compound & space group & case & functional & remark & result & observed \\
\hline
PdAuSn$_{8}$ & C222, #21 & - & DFT-PBE & - & lattice parameter along the a axis 6.594 angstrom; unit-cell edge length b 11.73 angstrom; c-axis lattice parameter 6.634 angstrom; D$_{calc}$ 8.110 g/cm³; mean NN distance 2.844 angstrom; smallest interatomic separation 2.831 angstrom & - \\
ZrMoS$_{3}$Te & P3m1, #156 & iodine incorporated on the sulfur sublattice (site 3 of 6), 16.7% I substitution & PBE+D3(BJ) & - & lattice parameter along the a axis 3.469 angstrom; c-axis lattice parameter 25.34 angstrom; average bond length at the dopant site (3 nearest neighbors) 2.815 angstrom; volume change per atom 5.461 % & - \\
spinel tricobalt tetrasulfide & - & manganese incorporated on the cobalt sublattice (6-fold site), 8.33% Mn substitution & DFT-PBE & doubtful & lattice parameter along the a axis 9.330 angstrom; average bond length at the dopant site (6 nearest neighbors) 2.326 angstrom; volume change per atom 1.207 % & - \\
SrCuP & P6$_{3}$/mmc, #194 & nickel incorporated on the copper sublattice, 12.5% Ni substitution & DFT-PBEsol & - & lattice parameter along the a axis 4.034 angstrom; c-axis lattice parameter 8.493 angstrom; average bond length at the dopant site (3 nearest neighbors) 2.283 angstrom; volume change per atom -0.527 % & - \\
KIn$_{3}$ & Fm$\bar{3}$m, #225 & - & DFT-PBEsol & - & lattice parameter along the a axis 7.581 angstrom; D$_{calc}$ 5.846 g/cm³; mean NN distance 3.283 angstrom; mean nearest-neighbour (NN) distance of indium for a coordination number of 8 3.283 angstrom & - \\
B1 scandium phosphide & - & - & DFT-PBEsol & - & lattice parameter along the a axis 5.254 angstrom & a = 5.312 Å (X-ray diffraction) \\
BaAl4 & I4/mmm & Ga substituting for Al (5-fold site), under +1.5% of biaxial strain in the (001) plane, 1 in 20 & DFT (LDA) & - & lattice parameter along the a axis 4.544 angstrom; c-axis lattice parameter 11.04 angstrom; average bond length at the dopant site (5 nearest neighbors) 2.652 angstrom; volume change per atom -0.337 % & - \\
InAlN$_{2}$ & P3m1, #156 & - & DFT-PBE & - & lattice parameter along the a axis 3.340 angstrom; c-axis lattice parameter 16.44 angstrom & - \\
W$_{2}$MoGe$_{2}$Si$_{4}$ & Fmm2, #42 & vanadium incorporated on the tungsten sublattice (next to 2 Ge and 8 Si), 1 of 6 replaced & DFT (r2SCAN) & - & lattice parameter along the a axis 4.584 angstrom; unit-cell edge length b 7.936 angstrom; c-axis lattice parameter 13.73 angstrom; average bond length at the dopant site (10 nearest neighbors) 2.611 angstrom; volume change per atom -0.579 % & - \\
Co$_{2}$Pd & I4/mmm, #139 & - & DFT-PBE & - & lattice parameter along the a axis 2.655 angstrom; c-axis lattice parameter 10.68 angstrom; D$_{calc}$ 9.893 g/cm³; mean NN distance 2.500 angstrom; smallest interatomic separation 2.422 angstrom & - \\
Ti$_{2}$Sn & P6$_{3}$/mmc, #194 & - & DFT-PBEsol & - & lattice parameter along the a axis 4.689 angstrom; c-axis lattice parameter 5.564 angstrom; D$_{calc}$ 6.724 g/cm³; mean NN distance 2.732 angstrom; smallest interatomic separation 2.707 angstrom & a = 4.65 Å (hP6) \\
W$_{4}$S$_{3}$Se$_{5}$ & P3m1, #156 & - & PBE+D3(BJ) & - & lattice parameter along the a axis 3.231 angstrom; c-axis lattice parameter 25.10 angstrom & - \\
ringwoodite (magnesium orthosilicate) & - & - & DFT-PBE & - & lattice parameter along the a axis 8.142 angstrom & a = 8.076 Å (γ (spinel), 300 K, X-ray diffraction) \\
YbSi & - & thin film exposing the (001) face, thickness t ≈ 8 Å & DFT-PBEsol & - & lattice parameter along the a axis 4.426 angstrom; unit-cell edge length b 10.53 angstrom; mean NN distance 2.712 angstrom; vertical distance between the top and bottom atoms 6.127 angstrom & - \\
Nb$_{2}$WMoSe$_{8}$ & Pmm2, #25 & - & r2SCAN+rVV10 & - & lattice parameter along the a axis 3.385 angstrom; unit-cell edge length b 12.99 angstrom; c-axis lattice parameter 5.863 angstrom & - \\
CoNiSi$_{4}$ & P4/mmm, #123 & - & DFT-PBE & - & lattice parameter along the a axis 3.821 angstrom; c-axis lattice parameter 5.374 angstrom; D$_{calc}$ 4.867 g/cm³; mean NN distance 2.328 angstrom; smallest interatomic separation 2.323 angstrom & - \\
Pb$_{2}$Sn$_{4}$S$_{3}$Se$_{3}$ & Pm, #6 & phosphorus incorporated on the selenium sublattice (site 1 of 3), 1 of 6 replaced & DFT-PBEsol & - & lattice parameter along the a axis 7.166 angstrom; unit-cell edge length b 4.102 angstrom; c-axis lattice parameter 10.25 angstrom; average bond length at the dopant site (6 nearest neighbors) 2.846 angstrom; volume change per atom -1.905 % & - \\
Y2GaInN4 & R-3m & - & DFT (r2SCAN) & - & lattice parameter along the a axis 3.355 angstrom; c-axis lattice parameter 31.47 angstrom; D$_{calc}$ 6.796 g/cm³; mean NN distance 2.322 angstrom; smallest interatomic separation 2.255 angstrom & - \\
InAlPSb & Pmm2, #25 & cadmium incorporated on the aluminum sublattice, 1 of 8 replaced & DFT-PBEsol & - & lattice parameter along the a axis 4.160 angstrom; unit-cell edge length b 4.275 angstrom; c-axis lattice parameter 6.119 angstrom; average bond length at the dopant site (4 nearest neighbors) 2.652 angstrom; volume change per atom 0.855 % & - \\
B3 aluminum antimonide & - & - & DFT (r2SCAN) & - & lattice parameter along the a axis 6.183 angstrom; D$_{calc}$ 4.179 g/cm³; mean NN distance 2.678 angstrom; mean nearest-neighbour (NN) distance of antimony for a coordination number of 4 2.678 angstrom & a = 6.14 Å (300 K), density 4.26 g/cm³ (300 K) \\
CdCuF$_{4}$ & I4/mcm, #140 & silver incorporated on the copper sublattice, 1 of 4 replaced & DFT-PBE & - & lattice parameter along the a axis 5.481 angstrom; c-axis lattice parameter 10.56 angstrom; average bond length at the dopant site (4 nearest neighbors) 2.091 angstrom; volume change per atom 2.576 % & - \\
Sc$_{3}$InN$_{4}$ & Cmmm, #65 & - & DFT-PBEsol & - & lattice parameter along the a axis 6.355 angstrom; unit-cell edge length b 9.079 angstrom; c-axis lattice parameter 3.203 angstrom & - \\
indium(I) iodide & Cmcm, #63 & - & DFT-PBEsol & - & lattice parameter along the a axis 4.740 angstrom; unit-cell edge length b 12.43 angstrom; c-axis lattice parameter 4.670 angstrom; D$_{calc}$ 5.837 g/cm³; mean NN distance 3.200 angstrom; smallest interatomic separation 3.200 angstrom & a = 4.763, b = 12.781, c = 4.909 Å (diffraction, on the paper's own axes), density 5.32 g/cm³ (orthorhombic, 298 K) \\
LiSc$_{2}$Ga$_{2}$ & P4/mbm, #127 & - & DFT-PBE & - & lattice parameter along the a axis 6.872 angstrom; c-axis lattice parameter 4.131 angstrom & - \\
In$_{4}$Se$_{3}$S & P3m1, #156 & silicon incorporated on the indium sublattice (site 4 of 4), 1 of 16 replaced & PBE+D3(BJ) & - & lattice parameter along the a axis 4.009 angstrom; c-axis lattice parameter 16.25 angstrom; average bond length at the dopant site (4 nearest neighbors) 2.308 angstrom; volume change per atom -0.868 % & - \\
KLaPdO$_{3}$ & C2/m, #12 & - & DFT-PBE & - & lattice parameter along the a axis 13.50 angstrom; unit-cell edge length b 4.002 angstrom; c-axis lattice parameter 7.626 angstrom; D$_{calc}$ 5.557 g/cm³; mean NN distance 2.216 angstrom; conventional unit-cell parameter β 105.4 degrees & - \\
α-SnS & Pnma & In substituting for Sn, 25% In & rev-vdW-DF2 & - & lattice parameter along the a axis 11.56 angstrom; unit-cell edge length b 3.973 angstrom; c-axis lattice parameter 4.160 angstrom; average bond length at the dopant site (3 nearest neighbors) 2.758 angstrom & - \\
W$_{2}$MoGeSi$_{5}$ & P1, #1 & - & DFT-PBEsol & - & lattice parameter along the a axis 4.547 angstrom; unit-cell edge length b 4.549 angstrom; c-axis lattice parameter 6.434 angstrom & - \\
β-MoSi2 & P6222 & - & DFT-PBEsol & - & lattice parameter along the a axis 4.580 angstrom; c-axis lattice parameter 6.574 angstrom & a = 4.596, c = 6.55 Å (β, CrSi2 type) \\
Ge$_{7}$Si$_{3}$ & Cm, #8 & gallium incorporated on the silicon sublattice (site 2 of 3), 1 of 9 replaced & DFT-PBE & - & lattice parameter along the a axis 6.972 angstrom; unit-cell edge length b 4.029 angstrom; c-axis lattice parameter 16.49 angstrom; average bond length at the dopant site (4 nearest neighbors) 2.464 angstrom; volume change per atom 0.594 % & - \\
TaWS2Se2 & P3m1 & Sb substituting for Se (site 1 of 4), 1 in 12 & PBE+D3(BJ) & - & lattice parameter along the a axis 3.258 angstrom; c-axis lattice parameter 25.19 angstrom; average bond length at the dopant site (3 nearest neighbors) 2.943 angstrom; volume change per atom -0.046 % & - \\
rutile zinc fluoride & P4$_{2}$/mnm, #136 & - & DFT-PBEsol & - & lattice parameter along the a axis 4.711 angstrom; c-axis lattice parameter 3.133 angstrom & a = 4.715, c = 3.131 Å \\